Simulation summary

[r2SCAN+D3(BJ)] hexagonal Al2NP in #187: a = 3.586 angstrom, unit-cell edge length c = 7.385 angstrom, theoretical density = 1.998 g/cm3, ⟨d_NN⟩ = 2.070 angstrom
[PBE] Cd2Zn6SeS5Te2 in Cmm2, +1% biaxial strain in the (001) plane: a = 8.247 angstrom, cell parameter along the b axis = 8.273 angstrom, unit-cell edge length c = 11.45 angstrom, theoretical density = 4.724 g/cm3, ⟨d_NN⟩ = 2.462 angstrom, shortest bond length from Cd to its first coordination sphere = 2.571 angstrom
[PBEsol] trigonal Co2Pd2SiGe in #156: a = 4.008 angstrom, unit-cell edge length c = 5.499 angstrom, theoretical density = 9.363 g/cm3, ⟨d_NN⟩ = 2.389 angstrom, shortest bond length from Si to its first coordination sphere = 2.315 angstrom, first-shell Si bond distance (max.) = 2.315 angstrom
[PBE] trigonal Al3AsSb2 in #156, +3% uniaxial deformation along [11-20]: a = 4.279 angstrom, unit-cell edge length c = 21.06 angstrom, theoretical density = 3.896 g/cm3, ⟨d_NN⟩ = 2.591 angstrom, shortest bond length from As to its first coordination sphere = 2.500 angstrom, first-shell As bond distance (max.) = 2.611 angstrom
[PBE] triclinic YIn2Ga9N12 in #1: a = 6.323 angstrom, cell parameter along the b axis = 6.677 angstrom, unit-cell edge length c = 8.539 angstrom, theoretical density = 5.957 g/cm3, ⟨d_NN⟩ = 1.986 angstrom, shortest bond length from In to its first coordination sphere = 2.106 angstrom
[PBEsol] tetragonal ZrNbCN in #123: a = 3.205 angstrom, unit-cell edge length c = 4.477 angstrom, theoretical density = 7.590 g/cm3, ⟨d_NN⟩ = 2.238 angstrom, shortest bond length from Nb to its first coordination sphere = 2.238 angstrom, first-shell Nb bond distance (max.) = 2.266 angstrom
[PBE] CaAl2Ge2 in P-3m1, -0.8% uniaxial strain along [0001]: a = 4.211 angstrom, unit-cell edge length c = 7.102 angstrom, theoretical density = 3.644 g/cm3, ⟨d_NN⟩ = 2.656 angstrom, shortest bond length from Ca to its first coordination sphere = 3.047 angstrom, first-shell Ca bond distance (max.) = 3.047 angstrom [measured: unstrained CaAl2Ge2 (P-3m1): a = 4.176, c = 7.177 Å (293 K, diffraction)]
[rev-vdW-DF2] rhombohedral TaBiBr in #160, under 1 GPa: a = 3.290 angstrom, unit-cell edge length c = 46.33 angstrom, theoretical density = 10.78 g/cm3, ⟨d_NN⟩ = 2.852 angstrom, mean bond length between the Bi site and its 3 nearest neighbours = 3.022 angstrom
[PBE+D3(BJ)] orthorhombic Sb2Se3 in #62, -3% uniaxial deformation along [001]: a = 11.81 angstrom, cell parameter along the b axis = 4.024 angstrom, unit-cell edge length c = 10.97 angstrom, theoretical density = 6.118 g/cm3, ⟨d_NN⟩ = 2.701 angstrom, shortest bond length from Se to its first coordination sphere = 2.652 angstrom [measured: Sb2Se3 (Pnma): a = 11.68, b = 3.98, c = 11.58 Å (diffraction, on the paper's own axes); unstrained Sb2Se3 (orthorhombic, Pnma): density = 5.81 g/cm³]
[PBEsol] tetragonal Ge3C in #115: a = 3.621 angstrom, unit-cell edge length c = 10.29 angstrom, theoretical density = 5.659 g/cm3, ⟨d_NN⟩ = 2.191 angstrom, shortest bond length from Ge to its first coordination sphere = 2.077 angstrom, first-shell Ge bond distance (max.) = 2.377 angstrom
[r2SCAN] rock-salt LiCl: a = 5.091 angstrom, theoretical density = 2.134 g/cm3, ⟨d_NN⟩ = 2.546 angstrom, smallest separation between any lithium atom and another atom = 2.546 angstrom [measured: a = 5.14 Å (NaCl structure, 298 K), density = 2.068 g/cm³ (rock-salt, 298 K)]
[PBE] monoclinic TiSiO4 in #5, (100) biaxial strain, ε = +0.5%: a = 9.214 angstrom, cell parameter along the b axis = 5.314 angstrom, unit-cell edge length c = 9.335 angstrom, theoretical density = 2.034 g/cm3, ⟨d_NN⟩ = 1.706 angstrom, shortest bond length from Ti to its first coordination sphere = 1.813 angstrom
[PBEsol] zinc-blende ZnSe in #216: a = 5.630 angstrom, theoretical density = 5.373 g/cm3, ⟨d_NN⟩ = 2.438 angstrom [measured: a = 5.669 Å (300 K), density = 5.27 g/cm³ (zincblende)]
[PBEsol] monoclinic CuGaW2O8 in #3, (001) biaxial strain, ε = +3%: a = 4.736 angstrom, cell parameter along the b axis = 5.804 angstrom, unit-cell edge length c = 4.809 angstrom, theoretical density = 7.902 g/cm3, ⟨d_NN⟩ = 1.881 angstrom, shortest bond length from W to its first coordination sphere = 1.816 angstrom
[PBE+D3(BJ)] monoclinic ordered Sn0.5Ge0.5Se2 in #10: a = 5.915 angstrom, cell parameter along the b axis = 3.723 angstrom, unit-cell edge length c = 6.467 angstrom, theoretical density = 5.915 g/cm3, ⟨d_NN⟩ = 2.620 angstrom, interaxial angle β in the conventional cell = 90.04 °
[PBE] trigonal Sc3In2AlN6 in #156: a = 3.490 angstrom, unit-cell edge length c = 16.37 angstrom, theoretical density = 4.572 g/cm3, ⟨d_NN⟩ = 2.072 angstrom
[PBEsol] hcp Al: a = 2.840 angstrom, unit-cell edge length c = 4.672 angstrom, theoretical density = 2.746 g/cm3, ⟨d_NN⟩ = 2.840 angstrom, smallest separation between any aluminum atom and another atom = 2.840 angstrom [measured: Al (fcc, Fm-3m): density = 2.7 g/cm³]
[r2SCAN] orthorhombic Pb3HfTi2O9 in #65, under 6 GPa: a = 5.597 angstrom, cell parameter along the b axis = 16.78 angstrom, unit-cell edge length c = 3.980 angstrom, theoretical density = 9.239 g/cm3, ⟨d_NN⟩ = 2.085 angstrom, shortest bond length from O to its first coordination sphere = 1.904 angstrom
[PBEsol] hexagonal Ti6AlSiC4 in #187, (0001) biaxial strain, ε = +1%: a = 3.078 angstrom, unit-cell edge length c = 17.92 angstrom, theoretical density = 4.409 g/cm3, ⟨d_NN⟩ = 2.210 angstrom, shortest bond length from Si to its first coordination sphere = 2.688 angstrom, first-shell Si bond distance (max.) = 2.688 angstrom [measured: unstrained Ti3Si0.5Al0.5C2 (alloy, P63/mmc): density = 4.35 g/cm³ (polycrystal, 298 K)]
[PBE] trigonal Ga3Al3N5P in #156: a = 3.266 angstrom, unit-cell edge length c = 16.19 angstrom, theoretical density = 4.342 g/cm3, ⟨d_NN⟩ = 1.975 angstrom
[PBEsol] Bi2O2Se in I4/mmm: a = 3.874 angstrom, unit-cell edge length c = 12.15 angstrom, theoretical density = 9.635 g/cm3, ⟨d_NN⟩ = 2.504 angstrom, shortest bond length from Se to its first coordination sphere = 3.261 angstrom, first-shell Se bond distance (max.) = 3.874 angstrom [measured: a = 3.89 Å (body-centred tetragonal layered, X-ray diffraction)]
[PBE] cubic B4SbP3 in #215: a = 4.731 angstrom, theoretical density = 4.045 g/cm3, ⟨d_NN⟩ = 2.030 angstrom
[PBEsol] hexagonal TiWN2 in #187, (0001) biaxial strain, ε = +2%: a = 2.924 angstrom, unit-cell edge length c = 5.353 angstrom, theoretical density = 10.88 g/cm3, ⟨d_NN⟩ = 2.145 angstrom, shortest bond length from N to its first coordination sphere = 2.136 angstrom, first-shell N bond distance (max.) = 2.173 angstrom
[PBEsol] orthorhombic Ti2N2S in #36, under 8 GPa: a = 10.96 angstrom, cell parameter along the b axis = 6.442 angstrom, unit-cell edge length c = 3.985 angstrom, theoretical density = 3.677 g/cm3, ⟨d_NN⟩ = 1.990 angstrom, shortest bond length from N to its first coordination sphere = 1.929 angstrom